OsIrSe4 [P2/m]
functional: PBE
density of electronic states g(E) within roughly 0.2 eV on either side of the Fermi level: 0.979 states/eV per atom

NaNdBiI [P4/mmm]
functional: PBE
remark: doubtful: the run may have ended in a false, metastable or unconverged electronic or spin state
average volume per atom: 35.2 Å³ per atom

potassium niobate [Pm-3m, No. 221], under biaxial strain of -0.75% in the (110) plane
functional: HSE06@PBE
calculated energy gap: 3.35 eV

CdZnSeTe [P3m1], +3% biaxial strain in the (10-10) plane
functional: GLLB-SC
calculated energy gap: 0.92 eV

ScInGa2O6 [P-3m1, No. 164]
functional: PBEsol
calculated lowest direct band-gap energy E_dir: 2.303 eV

rock-salt vanadium monoxide [Fm-3m, No. 225], with the lattice vectors of VN
functional: PBE
net magnetic moment μ: 0.00 μB/atom

Hf2Zr2NbC3N2 [Imm2, No. 44], under biaxial strain of -4.5% in the (100) plane
functional: r2SCAN
lattice parameter a: 3.346 Å
b: 4.364 Å
cell parameter along the c axis: 15.49 Å
ρ_calc: 10.22 g/cm^3
nearest-neighbor distance averaged over all atoms: 2.182 Å
smallest first-neighbour distance of nitrogen: 2.182 Å

scandium tantalate [Cmc21, No. 36], under biaxial strain of +1.6% in the (100) plane
functional: SevenNet-l3i5 (machine-learned potential)
average volume per atom: 13.4 Å³ per atom

LuTaO4 [P2/c]
functional: PBE
calculated energy gap: 4.33 eV

ZrSnSe4, atomically thin sheet, strained +1.2% along both in-plane axes
functional: r2SCAN
remark: doubtful: the gap is so narrow that the bands may be crossed or inverted
calculated lowest direct band-gap energy E_dir: 0.569 eV

Ca2TiSnO6 [P4/mmm, No. 123]
functional: PBEsol
average volume per atom: 12.2 Å³ per atom

rock-salt ZrS [Fm-3m]
functional: PBEsol
elastic stiffness constant C44: 29.70 GPa

LiBiSe2 [P4mm, No. 99]
functional: PBE
remark: doubtful: it includes the strain energy of another functional's geometry
heat of formation: -0.63 eV/atom

cubic cesium lead bromide [Pm-3m, No. 221]
functional: PBE+D3(BJ)
calculated energy gap: 1.55 eV

LiGaO2 [R3m]
functional: PBEsol
average volume per atom: 10.8 Å³ per atom
lab value: LiGaO2 (Pna21): volume 10.75 Å³/atom (diffraction)

MoWTe4 [C2/m, No. 12], +2.4% [010] uniaxial strain
functional: rev-vdW-DF2
longest W–X distance (X = first-shell neighbor): 2.748 Å
average lateral strain: -0.511 %